First-principles data

monoclinic AlCdCuTe3(010) slab (No. 8), t_film = 8.7 Å
functional: HSE06 hybrid DFT
computed lowest direct bandgap: 2.150 eV

monoclinic YLuO4 (No. 8)
functional: HSEsol+SOC
computed lowest direct bandgap: 5.832 eV

ScNbO4 (C2/m)
functional: HSE12s
computed lowest direct bandgap: 5.713 eV
experiment: ScNbO4 (monoclinic wolframite-type, P2/c): band gap 4.8 eV (powder, UV-vis diffuse reflectance)

monoclinic SnPbSTe(010) slab (No. 8), t_film = 4.3 Å
functional: HSE06 hybrid DFT
computed lowest direct bandgap: 1.954 eV

CdHg2S3 (I-4m2), (100) surface, 6.2 Å film
functional: HSE06 hybrid DFT
computed lowest direct bandgap: 1.893 eV

Y2GeCl2 (R-3m), sheet, 2 layers
functional: rVV10
remark: doubtful: the gap is so narrow that the bands may be crossed or inverted
computed lowest direct bandgap: 0.518 eV

orthorhombic ZnMgSe2(110) slab (No. 33), t_film = 10.7 Å
functional: r2SCAN meta-GGA
computed lowest direct bandgap: 2.525 eV

MgBe2S3 (Cc), (010) surface, 5.5 Å film
functional: HSE06 hybrid DFT
computed lowest direct bandgap: 3.938 eV

orthorhombic AgLaSrSTe2(010) slab (No. 63), t_film = 7.2 Å
functional: r2SCAN meta-GGA
computed lowest direct bandgap: 1.674 eV

AlVO4 (Cmcm)
functional: r2SCAN meta-GGA
computed lowest direct bandgap: 3.477 eV

tetragonal YBa2O3F (No. 129)
functional: HSE12s
computed lowest direct bandgap: 5.199 eV

orthorhombic Bi2O3 (No. 60)
functional: HSE06 hybrid DFT
computed lowest direct bandgap: 3.102 eV
experiment: Bi2O3 (β, tetragonal, P-421c): band gap 2.58 eV

Hg2Zn2S3Se (Cm), (010) surface, 4.0 Å film
functional: HSE06 hybrid DFT
computed lowest direct bandgap: 3.000 eV

monoclinic BaN6(010) slab (No. 11), t_film = 6.5 Å
functional: HISS
computed lowest direct bandgap: 5.419 eV

rhombohedral Zn4CdS2Te3(11-20) slab (No. 160), t_film = 6.2 Å
functional: DFT-LDA
computed lowest direct bandgap: 1.616 eV

monoclinic InNaSi2O6 (No. 15)
functional: r2SCAN+D3(BJ)+SOC
computed lowest direct bandgap: 4.586 eV

tetragonal PbSrSe2 (No. 123)
functional: BLYP
computed lowest direct bandgap: 1.061 eV

tetragonal Hg4MgSTe4(100) slab (No. 119), t_film = 6.8 Å
functional: SG4
computed lowest direct bandgap: 0.709 eV

monoclinic Ge2ZrF8 (No. 12), atomically thin sheet, 2L
functional: HISS
computed lowest direct bandgap: 6.593 eV

Zn3Sr2O5, film with its surfaces parallel to the (010) planes, ~8 Å thick, indexed on the ordered crystal's axes
functional: DFT (PBEsol)
computed lowest direct bandgap: 1.723 eV

tetragonal Sn2Pb3S3Se2(100) slab (No. 107), t_film = 8.4 Å
functional: optPBE-vdW
computed lowest direct bandgap: 1.030 eV

orthorhombic Al4GaPAs4 (No. 44)
functional: DFT-LDA
computed lowest direct bandgap: 1.483 eV

monoclinic RuPSe(010) slab (No. 14), t_film = 11.8 Å
functional: sX-LDA
remark: doubtful: the gap is so narrow that the bands may be crossed or inverted
computed lowest direct bandgap: 0.671 eV

orthorhombic GaSF (No. 58), atomically thin sheet, 4L
functional: rVV10
computed lowest direct bandgap: 2.842 eV